First-principles data

PbGe$_{2}$Te$_{3}$ (space group Cm), (001) biaxial strain, ε$_{∥}$ = +2%, ε$_{⊥}$ = 0
functional: r2SCAN
remark: without LO-TO splitting
highest phonon wavenumber at q = 0 (without LO–TO splitting): 157 cm^-1

SiSe2 (space group I-42d), at 3 GPa
functional: r2SCAN
remark: without LO-TO splitting
highest phonon wavenumber at q = 0 (without LO–TO splitting): 461 cm^-1
experiment: SiSe2 (bulk chain structure of edge-sharing tetrahedra, Ibam) at ambient pressure: highest zone-centre phonon = 515 cm⁻¹ (Raman)

Li$_{2}$CdSnS$_{4}$ (space group I$\bar{4}$2m)
functional: r2SCAN
remark: without LO-TO splitting
highest phonon wavenumber at q = 0 (without LO–TO splitting): 373 cm^-1

NbW$_{3}$ (space group Immm), at 6 gigapascals
functional: HSE06
remark: without LO-TO splitting
highest phonon wavenumber at q = 0 (without LO–TO splitting): 279 cm^-1

Pt$_{3}$Mg$_{2}$Cu (space group P$\bar{3}$m1)
functional: r2SCAN
remark: without LO-TO splitting
highest phonon wavenumber at q = 0 (without LO–TO splitting): 327 cm^-1

WMo$_{2}$Se$_{2}$Te$_{4}$ (space group P3m1), +2% biaxial strain parallel to (0001)
functional: rVV10
remark: without LO-TO splitting
highest phonon wavenumber at q = 0 (without LO–TO splitting): 274 cm^-1

Al2NP (space group P3m1), at 4.5 GPa
functional: r2SCAN
remark: without LO-TO splitting
highest phonon wavenumber at q = 0 (without LO–TO splitting): 796 cm^-1

GeAlSbSe (space group P3m1)
functional: LDA
remark: without LO-TO splitting
highest phonon wavenumber at q = 0 (without LO–TO splitting): 388 cm^-1

thallium phosphide (TlP) (space group I4/m), at 1 gigapascals
functional: PBEsol
remark: without LO-TO splitting
highest phonon wavenumber at q = 0 (without LO–TO splitting): 415 cm^-1

Rb2ZrCl2I4 (space group C2/m), +0.5% biaxial strain in the (001) plane
functional: PET-OMAD-S (machine-learned potential)
remark: without LO-TO splitting
highest phonon wavenumber at q = 0 (without LO–TO splitting): 308 cm^-1

LuGeTe (space group P4/nmm)
functional: PET-MAD-S 1.6 (machine-learned potential)
remark: without LO-TO splitting
highest phonon wavenumber at q = 0 (without LO–TO splitting): 146 cm^-1

Sc$_{2}$Zr$_{2}$FeRuCo$_{2}$ (space group I4mm), (001) biaxial strain, ε$_{∥}$ = +2.4%, ε$_{⊥}$ = 0
functional: PBEsol
remark: without LO-TO splitting
highest phonon wavenumber at q = 0 (without LO–TO splitting): 298 cm^-1

ScZrV$_{2}$P$_{2}$ (space group I4mm)
functional: PBEsol
remark: without LO-TO splitting
highest phonon wavenumber at q = 0 (without LO–TO splitting): 379 cm^-1

YLuInO2 (space group I4mm)
functional: PBEsol
remark: without LO-TO splitting
highest phonon wavenumber at q = 0 (without LO–TO splitting): 563 cm^-1

Ta$_{8}$AlGaGe$_{2}$ (space group P422), (001) biaxial strain, ε$_{∥}$ = +2.4%, ε$_{⊥}$ = 0
functional: PBEsol
remark: without LO-TO splitting
highest phonon wavenumber at q = 0 (without LO–TO splitting): 412 cm^-1

Mg3Zn3S2Te3Se (space group Cm), +2% uniaxial strain along [010]
functional: r2SCAN
remark: without LO-TO splitting
highest phonon wavenumber at q = 0 (without LO–TO splitting): 325 cm^-1